r2SCAN meta-GGA run on Ag1 Al3 La1 (I4mm, #107) finished: shear modulus = 46 GPa, Young's modulus = 117 GPa
r2SCAN+rVV10 run on Al1 Mg6 Sb1 Te7 Zn1 (Pma2, #28) finished: shear modulus = 16 GPa, Young's modulus = 42 GPa
r2SCAN meta-GGA run on As5 Ni2 Pt2 (P-6m2, #187) finished: shear modulus = 38 GPa, Young's modulus = 103 GPa
r2SCAN meta-GGA run on Sc2GeTe (R-3m) finished: shear modulus = 45 GPa, Young's modulus = 113 GPa
r2SCAN+rVV10 run on RaB2O4 (R-3) finished: shear modulus = 14 GPa, Young's modulus = 39 GPa
r2SCAN meta-GGA run on Al1 Hf1 Pt5 (P4/mmm, #123) finished: shear modulus = 96 GPa, Young's modulus = 251 GPa
r2SCAN+rVV10 run on Ge8 Ir8 K3 Na1 Zn4 (P4mm, #99) finished: shear modulus = 35 GPa, Young's modulus = 86 GPa
r2SCAN meta-GGA run on As2 Ba6 Cd2 S5 (R-3m, #166) finished: shear modulus = 27 GPa, Young's modulus = 68 GPa
r2SCAN+rVV10 run on Na8 S31 Ti8 (P1, #1) finished: shear modulus = 17 GPa, Young's modulus = 42 GPa
r2SCAN+rVV10 run on Bi4 In1 Mg5 (P-3m1, #164) finished: shear modulus = 14 GPa, Young's modulus = 38 GPa
r2SCAN+rVV10 run on bismuth telluride (Bi2Te3) (Fddd, #70) finished: shear modulus = 17 GPa, Young's modulus = 41 GPa [lab value: Bi2Te3 (R-3m): shear modulus 18 GPa (polycrystal, 300 K, resonant ultrasound), Young's modulus 32.4 GPa (single crystal, bulk, nanoindentation)]
r2SCAN meta-GGA run on Co2 Ge1 Mn2 Ni1 Sb1 (Pmn21, #31) finished: shear modulus = 77 GPa, Young's modulus = 197 GPa